compound & space group & system & theory & remark & highest zone-center phonon [cm⁻¹] & experiment \\
\hline
tetragonal CaZr$_{2}$Pt$_{2}$ & I4/mmm, no. 139 & - & HSEsol & without LO-TO splitting & 238 & - \\
trigonal RbFeO$_{6}$Cl & P312, no. 149 & - & HSE06 & without LO-TO splitting & 849 & - \\
monoclinic InAlS$_{2}$ & Cc, no. 9 & - & PET-OMAD-S (machine-learned potential) & without LO-TO splitting & 466 & - \\
Cd8S6SeTe & R3m & - & r²SCAN & without LO-TO splitting & 291 & - \\
tetragonal Sr$_{2}$TiRuO$_{6}$ & I4/m, no. 87 & 5 GPa & r²SCAN & without LO-TO splitting & 837 & - \\
tetragonal aluminium phosphide & P4$_{2}$/mnm, no. 136 & -1.5% isotropic strain within the (100) plane & PBEsol & without LO-TO splitting & 468 & - \\
tetragonal Ru$_{5}$Ni & P4/mmm, no. 123 & - & r²SCAN & without LO-TO splitting & 247 & - \\
cubic TaAlF$_{6}$ & Fm$\bar{3}$m, no. 225 & - & SevenNet-l3i5 (machine-learned potential) & without LO-TO splitting & 684 & - \\
monoclinic CsRbAlInO$_{4}$ & P2/m, no. 10 & - & PBEsol & without LO-TO splitting & 521 & - \\
tetragonal TiMo$_{3}$ & P4/mmm, no. 123 & - & PET-OMAD-S (machine-learned potential) & without LO-TO splitting & 292 & - \\
monoclinic TaNi$_{5}$ & C2/m, no. 12 & - & r²SCAN & without LO-TO splitting & 267 & - \\
CoAuBi3 & P21/m & +2% biaxial strain in the (001) plane, other dimensions held & PBEsol & without LO-TO splitting & 226 & - \\
cristobalite-type boron arsenate & - & -2.4% isotropic strain within the (110) plane & PET-MAD-S 1.6 (machine-learned potential) & without LO-TO splitting & 969 & - \\
trigonal Hf$_{2}$ZrTiSe$_{8}$ & P3m1, no. 156 & - & r2SCAN+D3(BJ) & without LO-TO splitting & 278 & - \\
orthorhombic Ge$_{2}$Sn$_{4}$SiC & Amm2, no. 38 & [100] axis strained uniaxially by -0.8% & HSE06 & without LO-TO splitting & 516 & - \\
orthorhombic Mg$_{2}$Hg$_{2}$STe$_{3}$ & Pmm2, no. 25 & - & rVV10+SOC & without LO-TO splitting & 334 & - \\
argutite (germanium oxide) & - & [001], [110] shear strain component = +6.75% & r²SCAN & without LO-TO splitting & 860 & unstrained GeO2 (rutile, P42/mnm): highest zone-centre phonon 870 cm⁻¹ (B2g Raman) \\
BeMg₃SeTeS₂ & Cm & - & r²SCAN & without LO-TO splitting & 486 & - \\
tetragonal CaY$_{2}$InS & P4/mmm, no. 123 & in the CaLa$_{2}$InS lattice & SevenNet-0 (machine-learned potential) & without LO-TO splitting & 371 & - \\
cubic SiC$_{2}$N$_{4}$ & Pn$\bar{3}$m, no. 224 & - & vdW-DF3-opt2 & without LO-TO splitting & 2437 & - \\
monoclinic Li$_{2}$CaBr$_{4}$ & C2/m, no. 12 & - & PBEsol & without LO-TO splitting & 353 & - \\
PbSi3C3Sn & Pm & - & r²SCAN & without LO-TO splitting & 870 & - \\
tetragonal YFe$_{2}$Si$_{2}$ & I4/mmm, no. 139 & - & SevenNet-l3i5 (machine-learned potential) & without LO-TO splitting & 402 & - \\
antifluorite dilithium telluride & - & -1.5% isotropic strain within the (001) plane & LC-ωPBE & without LO-TO splitting & 333 & - \\
magnesite (MgCO3) & R-3c & -0.75% biaxial strain in the (0001) plane & PBEsol & without LO-TO splitting & 1455 & unstrained MgCO3 (R-3c): highest zone-centre phonon 1446 cm⁻¹ (single crystal, Raman) \\
tetragonal La$_{2}$W$_{4}$SiGe$_{3}$C$_{2}$ & I4mm, no. 107 & - & PET-MAD-S 1.6 (machine-learned potential) & without LO-TO splitting & 742 & - \\
rhombohedral MgGa$_{2}$HfO$_{6}$ & R3, no. 146 & - & MACE-MPA-0 (machine-learned potential) & without LO-TO splitting & 659 & - \\
Ca2PtAu3 & R-3m & - & PBEsol & without LO-TO splitting & 208 & - \\
CaCuIn2 & Cmcm & at 0.5 GPa & PBEsol & without LO-TO splitting & 191 & - \\
orthorhombic Zr$_{2}$Nb$_{2}$CN$_{3}$ & Cmmm, no. 65 & - & PBEsol & without LO-TO splitting & 665 & - \\
rhombohedral GaIn$_{4}$As$_{3}$Sb$_{2}$ & R3m, no. 160 & - & r²SCAN & without LO-TO splitting & 246 & - \\
rhombohedral Zn$_{4}$S$_{3}$Te & R3m, no. 160 & ε = -4.5% along [0001], all other strain components zero & PET-OMAD-S (machine-learned potential) & without LO-TO splitting & 363 & - \\